First-principles data

Calculations on TaZrWSi6 in Fmm2, #42 with HSE yield a near-Fermi-level density of states (DOS, window half-width ≈ 0.2 eV) of 0.172 states/eV per atom. Calculations on In3GaN2Sb2 in C2/m with HSE (remark: without LO-TO splitting) yield a top zone-centre optical mode of 455 cm-1. Calculations on Sn8PbGe in P4/m, #83 with HSEsol yield a max. Γ phonon freq. (computed cell) of 111.4 cm-1. Calculations on dibarium silicate in I4/mmm, #139 with r2SCAN+D3(BJ) yield a calculated E_gap of 3.36 eV. With DD-RSH-CAM, we obtain for Lu2SiO5 in C2/c a calculated lowest direct band-gap energy E_dir of 7.932 eV. When Lu2SiO5 (monoclinic C2/c) is measured, the optical gap is 6.26 eV (single crystal, 298 K, Ce-doped, unoriented plate, linear extrapolation of absorption edge, optical transmission). With vdW-DF-cx, we obtain for NiPtB2 in I-4m2, #119 (at 4.5 GPa) an average volume per atom of 12.2 Å3/atom. Calculations on TiGeO4 in Cmmm with GGA-PBEsol (remark: doubtful: two programs disagree under PBEsol) yield an average lattice thermal conductivity at room temperature of 18.39 W/mK and a Tr(κ_L)/3 at room temperature with zero isotopic mass variance of 18.68 W/mK. With MS0, we obtain for Ta2MoC2Si in I4mm, #107 a formation energy per atom of 0.00 eV atom⁻¹. Calculations on MgHg3S4 in C2/m with r2SCAN+rVV10+SOC yield an average volume per atom of 21.0 Å3/atom. Calculations on Ba2BiSbO6 in R-3 with GGA-PBEsol yield a lattice parameter a of 6.070 angstrom, a cell parameter along the c axis of 14.62 angstrom, a mass density of 7.489 g/cm^3 and a mean nearest-neighbor separation of 2.179 angstrom. In experiments on it, a = 6.059, c = 14.781 Å (diffraction). With r²SCAN, we obtain for SnGe5N8 in F-43m, #216 (+0.8% biaxial strain in the (001) plane) a mass density of 6.672 g/cm^3, a mean nearest-neighbor separation of 1.961 angstrom, a minimum first-shell distance around Sn of 2.024 angstrom, a longest Sn bond length in the first coordination shell of 2.024 angstrom and a strain perpendicular to the (001) plane of -0.785 %. Calculations on TiC in I4/mmm with PBEsol+DMFT yield a maximum dynamically screened moment of a d shell in the paramagnetic state of 0.032 μB, a largest equal-time local magnetic moment of any d shell of 1.484 μB and a quasiparticle mass enhancement 1/Z of 1.038. With HSE, we obtain for Ru2CoCu in R-3m (remark: doubtful) a formation energy per atom of 0.17 eV atom⁻¹. With SG4, we obtain for Ba2BiI in R-3m, #166 a hole conductivity effective mass (directional harmonic mean) of 0.443 mₑ, a modulus of rigidity (Hill average) of 11.63 GPa, a Young's modulus (Voigt–Reuss–Hill average) of 29.35 GPa, a C11 of 39.95 GPa and a C12 of 13.17 GPa. With rev-vdW-DF2, we obtain for HfTiSi2 in Amm2, #38 a formation energy per atom of -0.76 eV atom⁻¹. Calculations on hexagonal molybdenum monophosphide (+2% biaxial strain in the (11-20) plane) with HSE yield a lowest zone-centre optic mode frequency (negative when imaginary) of 395.4 cm-1. Calculations on AgInSnTe4 in I-4, #82 with GGA-PBEsol yield a lowest zone-centre optic mode frequency (negative when imaginary) of 41.33 cm-1, an average lattice thermal conductivity at room temperature of 1.573 W/mK, an in-plane (⊥ c) lattice thermal conductivity at room temperature of 1.596 W/mK, a lattice thermal conductivity κ_L along c at room temperature of 1.527 W/mK and a Tr(κ_L)/3 at room temperature with zero isotopic mass variance of 1.589 W/mK. With GGA-PBEsol, we obtain for CGe3Si6 in Imm2, #44 a θ_D from elastic constants of 516.6 K. With HSE, we obtain for AuAgCl6 in R-3 (-1.5% biaxial strain in the (0001) plane) an average volume per atom of 24.9 Å3/atom. Calculations on TiSi2C3 in P3m1, #156 with PET-OMat-S (machine-learned potential) yield a bulk modulus B_0 of 184 GPa. Calculations on Ti4Si3C in Pm-3m, #221 with PET-MAD-S 1.6 (machine-learned potential) yield a modulus of rigidity (Hill average) of 75.47 GPa, a Young's modulus (Voigt–Reuss–Hill average) of 193.1 GPa, a max. Γ phonon freq. (computed cell) of 481.0 cm-1, a ν_VRH of 0.279, a longitudinal sound velocity v_l (polycrystalline) of 7.787 km/s and a transverse acoustic velocity v_T in polycrystalline form of 4.312 km/s. Calculations on TaTi2SiC4 in P3m1, #156 (-2.4% uniaxial strain along [0001]) with LDA yield an average volume per atom of 12.2 Å3/atom. Calculations on NaSr2InI2Br4 in P1, #1 (at 1 GPa) with r²SCAN yield a lowest zone-centre optic mode frequency (negative when imaginary) of 28.04 cm-1, an average high-frequency dielectric constant of 3.381 and a directionally averaged long-wavelength refractive index of 1.839. With GGA-PBEsol, we obtain for CdHg3H4Br4 in P1 an average electron effective mass of 0.44 mₑ.